At the DFT (r2SCAN) level, Cs2Ca2NpO6 (C2/m) shows an electron effective mass m_e* at 7° from a of 12 m0, a m_e*[010] of 15 m0 and a m_e* (7° from c*) of 26 m0.

At the r2SCAN+rVV10 level, triclinic C11H19NO (P-1) shows an electron effective mass m_e* at 12° from a of 1.3 m0, a conduction-band effective mass 16° off the ac-plane normal of 2.4 m0 and a m_e* (4° from c*) of 16 m0.

According to r2SCAN+rVV10, trigonal rubidium tin bismuth antimonide Rb2Sn2BiSb (P3m1) has an in-plane electron effective mass m*_ab of 0.11 m0 and an electron effective mass along c of 0.12 m0.

According to DFT (r2SCAN), rhombohedral calcium platinum hydride CaPtH6 (R-3m) has an in-plane electron effective mass m*_ab of 0.44 m0 and an electron effective mass along c of 0.48 m0.

According to DFT (r2SCAN), monoclinic Ca3HfSi2O9 (P2_1/c) has an electron effective mass at 8° from [101] of 0.61 m0, a m_e*[010] of 0.71 m0 and an electron effective mass m_e* at 27° from a of 0.74 m0.

At the r2SCAN+rVV10 level, monoclinic zinc gallium chloride ZnGa2Cl6 (C2/c) shows an effective mass of conduction electrons along a direction inclined 6° to the reciprocal lattice vector a* of 1.4 m0, an electron effective mass at 6° from the c axis of 1.5 m0 and a m_e*[010] of 1.7 m0.

At the r2SCAN+U+rVV10 level, triclinic lithium titanium iodide LiTi2I6 (P-1) shows an effective electron mass m*_e (∥ [110]) of 11 m0.

At the r2SCAN+U level, trigonal cobalt uranium oxide CoU2O6 (P321) shows an in-plane electron effective mass m*_ab of 24 m0 and an electron effective mass along c of 18 m0.

According to DFT (r2SCAN), trigonal BaEu(OH)2Cl2 (P3m1) has an in-plane electron effective mass m*_ab of 0.43 m0 and an electron effective mass along c of 0.45 m0.

According to r2SCAN+rVV10, monoclinic C3H6N8O (P2_1/c) has a m_e*[010] of 21 m0 and an electron effective mass at 2° from the c axis of 49 m0.

According to r2SCAN+rVV10, triclinic C9H10NO12Pr (P-1) has an electron effective mass m_e* at 5° from a of 2.5 m0 and a m_e* (13° from c*) of 15 m0.

At the DFT (r2SCAN) level, Na3SmY2S6 (C2/m) shows a m_e*[010] of 0.51 m0, an electron effective mass along [100] of 0.51 m0 and an effective mass of electrons along the ab-plane normal of 0.72 m0.

According to DFT (r2SCAN), orthorhombic thallium uranium osmium oxide TlUOsO6 (Imma) has an electron effective mass along c of 2.9 m0, an electron effective mass along [100] of 5.0 m0 and a m_e*[010] of 5.0 m0.

According to r2SCAN+rVV10, trigonal C9H16O (P3_1) has an electron effective mass along c of 1.4 m0.

At the DFT (r2SCAN) level, trigonal CsSbTeO6 (P312) shows an in-plane electron effective mass m*_ab of 0.44 m0 and an electron effective mass along c of 0.94 m0.

At the r2SCAN+rVV10 level, monoclinic CaBiBS4 (C2/m) shows an electron effective mass at 23° from [101] of 0.29 m0, a m_e*[010] of 0.42 m0 and an effective electron mass m*_e (∥ [10−1]) of 1.9 m0.

According to r2SCAN+rVV10, LuInBr6 (C2) has an effective mass of conduction electrons along a direction inclined 18° to the reciprocal lattice vector a* of 0.67 m0, a m_e*[010] of 0.79 m0 and an electron effective mass at 18° from the c axis of 1.7 m0.

At the DFT (r2SCAN) level, La2AgCuO2Se2 (P-4m2) shows an in-plane electron effective mass m*_ab of 0.31 m0 and an electron effective mass along c of 0.40 m0.

At the r2SCAN+rVV10 level, monoclinic C8H9BrN2O (P2_1) shows a m_e*[010] of 1.1 m0 and an electron effective mass along [100] of 2.7 m0.

According to DFT (r2SCAN), triclinic CaH2Br2 (P-1) has an electron effective mass at 2° from the c axis of 1.7 m0, an effective mass of conduction electrons along a direction inclined 16° to the reciprocal lattice vector a* of 2.3 m0 and a conduction-band effective mass 3° off the ac-plane normal of 3.8 m0.

At the r2SCAN+U level, orthorhombic radium manganese oxide RaMn2O3 (Immm) shows an electron effective mass along c of 0.31 m0, an electron effective mass along [100] of 0.35 m0 and a m_e*[010] of 0.38 m0.

According to r2SCAN+rVV10, triclinic C14H14CdCl2N2O4 (P-1) has a m_e* at 17° from b of 2.7 m0, an electron effective mass at 24° from [1−1−1] of 4.9 m0 and an electron effective mass at 28° from [111] of 8.5 m0.

At the DFT (r2SCAN) level, monoclinic potassium sodium osmium oxide K2Na2OsO6 (C2/m) shows an electron effective mass along [100] of 1.5 m0, a m_e*[010] of 1.6 m0 and an effective mass of electrons along the ab-plane normal of 3.5 m0.

According to r2SCAN+rVV10, Rb3Y2SbTe6 (C2/m) has a m_e* (5° from c*) of 0.90 m0, an electron effective mass m_e* at 5° from a of 1.7 m0 and a m_e*[010] of 2.5 m0.

According to r2SCAN+U, triclinic barium tin vanadium fluoride BaSn2VF8 (P-1) has a m_e* (8° from c*) of 0.36 m0, an electron effective mass at 8° from [1−10] of 1.6 m0 and an electron effective mass at 13° from [110] of 2.5 m0.

According to DFT (r2SCAN), tetragonal copper zinc fluoride CuZn2F6 (P4_2/mnm) has an in-plane electron effective mass m*_ab of 23 m0.

At the r2SCAN+rVV10 level, tetragonal potassium thallium indium telluride KTlIn2Te4 (I422) shows an in-plane electron effective mass m*_ab of 0.48 m0 and an electron effective mass along c of 0.17 m0.

According to r2SCAN+rVV10, YSc3Te6 (P21/m) has a m_e*[010] of 0.49 m0, an electron effective mass at 13° from [10−1] of 1.5 m0 and an electron effective mass at 14° from [101] of 2.1 m0.

At the DFT (r2SCAN) level, tetragonal potassium platinum hydride K2PtH4 (P4_2/mnm) shows an in-plane electron effective mass m*_ab of 0.74 m0 and an electron effective mass along c of 0.85 m0.

At the DFT (r2SCAN) level, monoclinic gold indium gallium oxide Au2InGaO6 (C2/c) shows a m_e*[010] of 0.42 m0, an electron effective mass at 15° from the c axis of 4.5 m0 and an effective mass of conduction electrons along a direction inclined 15° to the reciprocal lattice vector a* of 5.5 m0.

According to r2SCAN+U, ZnFeO(PO4) (Cc) has a m_e*[010] of 41 m0.

According to DFT (r2SCAN), CuIn5S8 (P-42m) has an in-plane electron effective mass m*_ab of 0.20 m0 and an electron effective mass along c of 0.21 m0. Experimentally, CuIn5S8 (alloy, Fd-3m) has an electron mass of 0.2 m_e (fit to temperature-dependent Hall data).